{"compound": "3R graphite (C)", "method": "vdW-DF3-opt1", "calculated E_gap [eV]": 0.00, "experimental value": "C (phase not stated): band gap 5.47 eV (indirect)"}
{"compound": "α-TeVO4", "system": "ε_biax = +1.5% in the (100) plane", "method": "PBEsol", "volume per atom [A^3/atom]": 12.5, "experimental value": "unstrained TeVO4 (P21/c): volume 13.41 Å³/atom (diffraction)"}
{"compound": "Mg2ZrTiO6", "space_group": "R3", "system": "+2% biaxial strain in the (11-20) plane", "method": "r²SCAN", "calculated minimum direct band gap [eV]": 4.083}
{"compound": "wurtzite GaAs", "space_group": "No. 186", "method": "r2SCAN+D4", "conduction-band effective mass [m₀]": 0.06, "experimental value": "GaAs (zincblende, F-43m): electron mass 0.068 m_e (300 K)"}
{"compound": "CrGaB2O6", "space_group": "No. 148", "system": "+2.25% axial strain in the [0001] direction", "method": "rSCAN", "maximum local spin moment [μ_B]": 2.744}
{"compound": "scandium cobalt germanide (Sc5Co4Ge)", "space_group": "No. 123", "method": "PBEsol", "C44 [GPa]": 55.99, "VRH Poisson's ratio": 0.313, "vL (polycrystal) [km/s]": 5.567, "speed of sound (shear waves, polycrystal) [km/s]": 2.905, "Debye temperature ΘD from the average sound velocity [K]": 389.8}
{"compound": "Lu-Ir-Al compound LuIrAl", "space_group": "No. 189", "system": "ε_biax = -2.4% in the (0001) plane", "method": "PET-OMAD-S (machine-learned potential)", "lowest q = 0 optical phonon frequency ν_opt (minus sign if imaginary) [cm⁻¹]": 82.10}
{"compound": "barium lead tantalum selenide (BaPbTa2Se6)", "space_group": "No. 123", "method": "r²SCAN", "volumetric mass density [g/cm³]": 7.504, "mean nearest-neighbour distance [Å]": 2.742, "a-axis lattice constant [Å]": 5.080, "cell length c [Å]": 10.12, "average Se-site bond length (2 nearest neighbors) [Å]": 2.537}
{"compound": "scandium phosphide (Sc7P3)", "space_group": "No. 186", "method": "r²SCAN", "a-axis lattice constant [Å]": 8.968, "cell length c [Å]": 5.684, "volumetric mass density [g/cm³]": 3.420, "mean nearest-neighbour distance [Å]": 2.655}
{"compound": "lanthanum yttrium aluminum oxide (La4Y3AlO12)", "space_group": "No. 2", "system": "ε_biax = -2.4% in the (100) plane", "method": "PET-OMAD-S (machine-learned potential)", "volume per atom [A^3/atom]": 13.9}
{"compound": "Mn-Fe-Pt compound Mn2Fe5Pt", "space_group": "No. 44", "system": "using the Mn2Fe5Ni cell parameters", "method": "PBEsol", "mean density of states in a window of roughly ±0.2 eV centred on EF [states/eV per atom]": 1.139}
{"compound": "B2S2O9", "space_group": "No. 5", "method": "PBEsol+D3(BJ)", "conduction-band effective mass [m₀]": 0.92}